DFT results

compound  symmetry  case  theory  result  experiment
CsBiNb2O7  Pmc21  (210) surface, ending in half a plane of O over NbO2  r2SCAN  E_surf 0.7 J/m²  -
CuPt-ordered In2SbAs (11-20) surface  No. 160  In2SbAs-terminated, with In2SbAs beneath  r2SCAN+rVV10  E_surf 0.6 J/m²  -
monoclinic hafnium dioxide  -  W substituting for Hf complexed with a missing O atom  r2SCAN  lowest total energy found for defects 4.87 Å apart minus that of the nearest pair in the +4 charge state -0.22 eV; lowest total energy found for defects 4.98 Å apart minus that of the nearest pair in the +4 charge state -0.21 eV  -
open-framework Si (Si24)  Cmcm  (010) surface, ending in half a plane of Si over Si and Si, from the bulk band edges  r2SCAN  VBM depth below vacuum 4.6 eV  Si (Fd-3m): ionisation energy 5.2 eV
Ca2PdPtZn  Imm2  (011) surface, ending in Ca over Pd and, on the other side, ending in Ca over Pt  r2SCAN  average surface energy 1.02 J/m²; isotropic part of the mean tensile surface stress 1.1 N/m  -
LaPt3Al2 (10-10) surface  No. 191  LaPt-terminated, with Al beneath and, on the other side, Al-terminated, with 2 Pt beneath  r2SCAN  average surface energy 1.63 J/m²; isotropic part of the mean tensile surface stress 2.8 N/m  -
schafarzikite-type NiSb2O4 (1 0 0) surface  -  terminated by SbO2 (out of Sb2O2), with Sb (out of Sb2O2) and O beneath, from the bulk band edges  HSE06  VBM depth below vacuum 7.2 eV  -
zincblende zinc telluride  -  P substituting for Te complexed with P substituting for Te  HSE06  total spin moment for q = +1 1 Bohr magnetons; total spin moment for q = -2 0 Bohr magnetons  -
HfTi3O8 (0 1 -1) surface  No. 2  TiO-terminated, with a half layer of O and 2 O beneath  r2SCAN  outward shift δz of outer O atoms with respect to mid-slab -0.43 Å; outward shift δz of outer Ti atoms with respect to mid-slab -0.80 Å  -
V5As4  I4/m  (100) surface, ending in As over V  r2SCAN  magnetic moment within the atomic spheres of the uppermost V atoms 1.33 Bohr magnetons  -
Ba3Sb2O  No. 55  N substituting for O, in the growth environment that most promotes this defect  r2SCAN+rVV10 with HSE06 band edges  energy of formation for net charge 0 with the electron chemical potential at the VBM 2.23 eV; energy of formation for net charge -1 with the electron chemical potential at the VBM 2.65 eV  -
BaSrZn3  No. 63  -  r2SCAN+rVV10  energy cost of exfoliation per unit area (ΔE_exf) 36.6 meV/Å²; exfoliation energy E_exf 71 meV/atom; monolayer density of states at the Fermi level 0.80 per eV per atom; monolayer WF 2.47 eV; overall nucleus-to-nucleus thickness of the 2D sheet 11.97 Å  -
Ba2Al  No. 139  -  r2SCAN+rVV10  enthalpy of formation -0.1 eV atom⁻¹  -
In2Mo3O12  Pbcn  -  r2SCAN  enthalpy of formation -2.0 eV atom⁻¹  -
C8H6Br2Cu2N4  No. 14  -  r2SCAN+rVV10  volume 12 Å3/atom  volume 12.88 Å³/atom (296 K, diffraction)
Mg0.622Pb0.378Se  No. 225  random solid solution  r2SCAN+rVV10  volume 24 Å3/atom  -